DFT results

| Compound | Space group | System | Method | Remark | Result | measured |
|---|---|---|---|---|---|---|
| CaH₅IrSr | No. 129 | - | HSE06 | - | calculated band gap 1.32 eV | - |
| As₄Cu₂Rb | No. 70 | - | r²SCAN+rVV10 | - | formation energy -0.21 eV per atom | - |
| O₂Sc₂Se | No. 194 | - | r²SCAN+rVV10 | - | V/N 14.2 Å³/atom | - |
| NiPtHg4 | P4/mmm | - | r2SCAN | - | magnetization M 0.00 μ_B/atom | - |
| Cu₂Mn₃O₈ | No. 12 | - | r²SCAN+rVV10 | - | V/N 9.9 Å³/atom | volume 10.04 Å³/atom (diffraction) |
| ThHfO4 | P-4m2 | - | HSE06 | - | calculated band gap 4.86 eV | - |
| BeN₂Ti | No. 33 | - | PBE | - | calculated band gap 2.34 eV | - |
| La2RhRuI2 | P-3m1 | - | vdW-DF-cx | - | formation energy -0.87 eV per atom | - |
| Co₃FeGe₂ | No. 71 | - | r2SCAN | - | magnetization M 1.17 μ_B/atom | - |
| Cs₄Sn₅ | No. 107 | - | HSE06 | - | calculated band gap 0.23 eV | - |
| Ca₂HfO₄ | No. 14 | gap: HSE06, wavelength: 589, thickness: 500 | r²SCAN+rVV10 with independent particles and HSE06's gap | - | IPA optical dielectric constant 3.55 | - |
| La2MgCoO6 | R-3 | - | r²SCAN+U | - | V/N 11.5 Å³/atom | - |
| F₅INaRu | No. 2 | - | r²SCAN+rVV10 | - | largest site-resolved magnetic moment 1.25 μB; μ_0M_s 0.00 T; min(E_non-FM) − EFM -24 meV per magnetic atom | - |
| B₂Fe₂Lu | No. 139 | - | r2SCAN | - | magnetization M 0.67 μ_B/atom | - |
| AlF₅Mn | No. 63 | - | r²SCAN+U | - | largest site-resolved magnetic moment 4.19 μB; μ_0M_s 0.00 T; min(E_non-FM) − EFM -2 meV per magnetic atom | AlF5Mn (phase not stated): ordered moment 4.05 μB (for Mn, 1.2 K) |
| CrF₆Zr | No. 139 | - | r2SCAN | - | density ρ 3.07 g/cm³; energy relative to competing phases 55 meV per atom; cohesive energy Ec 5.31 eV per atom | - |
| VIr2 | Pnma | - | r2SCAN | - | density ρ 17.51 g/cm³; energy relative to competing phases 80 meV per atom; cohesive energy Ec 6.80 eV per atom; D(EF) 0.88 per eV per atom | - |
| BCoFeMn | No. 216 | - | r2SCAN | - | largest site-resolved magnetic moment 2.59 μB; μ_0M_s 0.00 T; abs(P(EF)) 0.0 %; min(E_non-FM) − EFM -16 meV per magnetic atom | - |
| Br₃Ca₂O₁₂ | No. 1 | - | r2SCAN | - | formation energy -0.69 eV per atom | - |
| Cl₂HLuO | No. 2 | - | r²SCAN+D4 | - | formation energy -2.40 eV per atom | - |
| AsSr | No. 189 | - | r²SCAN+rVV10 | - | V/N 30.5 Å³/atom | - |
| Kurrol's salt (NaO₃P) | No. 14 | - | r2SCAN | - | V/N 12.9 Å³/atom | volume 13.12 Å³/atom (diffraction) |
| Rb2Eu(CO3)2 | R-3m | - | r2SCAN | the magnetic order is undecided | largest site-resolved magnetic moment 6.74 μB; μ_0M_s 0.47 T; min(E_non-FM) − EFM 0.0 meV per magnetic atom | - |
| α-Fe2O3 | R-3c | - | PBE0 | - | formation energy -1.77 eV per atom | formation enthalpy -1.708 eV/atom |